{"compound": "Rb2NdErTe4", "space_group": "P2/m, No. 10", "method": "r²SCAN+rVV10", "volume [Å³/atom]": 37.5}
{"compound": "Rb3Li2VF8", "space_group": "P-3m1", "method": "r²SCAN+U", "volume [Å³/atom]": 15.7}
{"compound": "Ce3Pu2O9", "space_group": "I-4m2, No. 119", "method": "r²SCAN+U", "volume [Å³/atom]": 14.6}
{"compound": "YGaSi", "space_group": "Imma, No. 74", "method": "DFT (r2SCAN)", "volume [Å³/atom]": 19.8}
{"compound": "PdAu2", "space_group": "I4/mmm, No. 139", "method": "DFT (r2SCAN)", "volume [Å³/atom]": 16.6}
{"compound": "KCd4As3", "space_group": "R-3m, No. 166", "method": "r²SCAN+rVV10", "volume [Å³/atom]": 25.8, "measured": "volume = 25.91 Å³/atom (200 K, diffraction)"}
{"compound": "Ti3Cu", "space_group": "P4/mmm, No. 123", "method": "DFT (r2SCAN)", "volume [Å³/atom]": 15.7, "measured": "volume = 15.53 Å³/atom (diffraction)"}
{"compound": "SrAg3In", "space_group": "Cm, No. 8", "method": "DFT (r2SCAN)", "volume [Å³/atom]": 24.4}
{"compound": "IrTe2", "space_group": "Pa-3", "method": "DFT (r2SCAN)", "volume [Å³/atom]": 22.9, "measured": "IrTe2 (C2): volume = 23.77 Å³/atom (100 K, diffraction)"}
{"compound": "BaYCo4P4", "space_group": "P4/mmm, No. 123", "method": "DFT (r2SCAN)", "volume [Å³/atom]": 15.9}
{"compound": "Ba8Nb7O24", "space_group": "P3m1, No. 156", "method": "DFT (r2SCAN)", "volume [Å³/atom]": 14.5}
{"compound": "La3GeSi", "space_group": "Pmmn, No. 59", "method": "DFT (r2SCAN)", "volume [Å³/atom]": 28.5}
{"compound": "Hf4IrPd", "space_group": "P4/mcc, No. 124", "method": "DFT (r2SCAN)", "volume [Å³/atom]": 19.7}
{"compound": "PbAl12O19", "space_group": "P63/mmc", "method": "DFT (r2SCAN)", "volume [Å³/atom]": 9.2}
{"compound": "MoRh2Ir", "space_group": "Cmcm", "method": "DFT (r2SCAN)", "volume [Å³/atom]": 14.1}
{"compound": "Sc4MgZr", "space_group": "C2/m, No. 12", "method": "DFT (r2SCAN)", "volume [Å³/atom]": 24.3}